PET-OMAD-S+D3(BJ) (machine-learned potential) gives Sc2Se2Te (Immm, no. 71) (remark: without LO-TO splitting) a maximum zone-center phonon frequency (no LO-TO splitting) of 264 1/cm. DFT-r2SCAN gives BaAu2SiSe4 (I222, no. 23) (remark: without LO-TO splitting) a maximum zone-center phonon frequency (no LO-TO splitting) of 410 1/cm. PET-MAD-S 1.6 (machine-learned potential) gives FeSi-type RuSi (under uniaxial strain of +0.5% in the [110] direction) (remark: without LO-TO splitting) a maximum zone-center phonon frequency (no LO-TO splitting) of 405 1/cm. r²SCAN+rVV10 predicts that HfReS2Te2 (P3m1, no. 156) (remark: without LO-TO splitting) has a maximum zone-center phonon frequency (no LO-TO splitting) of 360 1/cm. SevenNet-0 (machine-learned potential) predicts that TiNbO4 (I-4m2) (-2% uniaxial strain along [001]) (remark: without LO-TO splitting) has a maximum zone-center phonon frequency (no LO-TO splitting) of 457 1/cm. DFT-r2SCAN predicts that InAl4Sb5 (Imm2) (+1.5% biaxial strain in the (001) plane) (remark: without LO-TO splitting) has a maximum zone-center phonon frequency (no LO-TO splitting) of 313 1/cm. PET-MAD-S 1.6 (machine-learned potential) predicts that Ti6ZnSn2 (P-62m, no. 189) (remark: doubtful: it relaxed to a cell whose proportions differ from the given one's by over 8%; without LO-TO splitting) has a maximum zone-center phonon frequency (no LO-TO splitting) of 286 1/cm. SevenNet-l3i5 (machine-learned potential) predicts that YCo2P2 (I4/mmm, no. 139) (-2.4% biaxial strain in (100), no Poisson relaxation) (remark: without LO-TO splitting) has a maximum zone-center phonon frequency (no LO-TO splitting) of 409 1/cm. rVV10 predicts that ICl (P21/c, no. 14) (remark: without LO-TO splitting) has a maximum zone-center phonon frequency (no LO-TO splitting) of 291 1/cm. DFT-r2SCAN predicts that zircon-type ScVO4 (I41/amd, no. 141) (remark: without LO-TO splitting) has a maximum zone-center phonon frequency (no LO-TO splitting) of 939 1/cm. Measurements on ScVO4 (I41/amd) find a highest zone-centre phonon of 914.2 cm⁻¹ (powder, Raman). MACE-MPA-0 (machine-learned potential) gives VMnGa2 (F-43m) (remark: without LO-TO splitting) a maximum zone-center phonon frequency (no LO-TO splitting) of 212 1/cm. DFT-PBEsol gives Sn5GeSi3C (Cm) (remark: without LO-TO splitting) a maximum zone-center phonon frequency (no LO-TO splitting) of 542 1/cm.